First-principles data

According to DFT (LDA), the (110) tetragonal RhPtAl₂ surface in P4/mmm (6.6 Å thick) has a work function Φ of 4.92 eV. Experimentally, GaN (F-43m) has a C11 of 285 GPa (4.7 K, picosecond acoustics). Experimentally, GaN (F-43m) has a Young's modulus of 293 GPa (film, Berkovich nanoindentation), a C12 of 149 GPa (film, 515 nm, 295 K, surface Brillouin scattering) and a C44 of 157.7 GPa (film, 515 nm, 295 K, surface Brillouin scattering). Experimentally, GaN (P63mc) has a shear modulus of 120 GPa (isotropic average) and a Poisson's ratio of 0.183 (298 K). According to DFT (r2SCAN), zinc-blende GaN in F-43m has a Hill shear modulus of 110.8 GPa, an E_Hill of 279.4 GPa, an elastic constant C11 of 278.3 GPa, an elastic constant C12 of 153.2 GPa, an elastic constant C44 of 162.4 GPa and a Poisson's ratio (Hill) of 0.261. According to PBEsol+D3, a 2D form of monoclinic Sb₂S₃ in C2/m (1 monolayer) has an ionization potential of 6.00 eV. According to vdW-DF2, a neutral tungsten-site vacancy in tetragonal NbW₂ in I4/mmm (27-atom host supercell) has a D(E) averaged from about 0.4 eV below to about 0.4 eV above E_F of 0.604 states/eV per atom.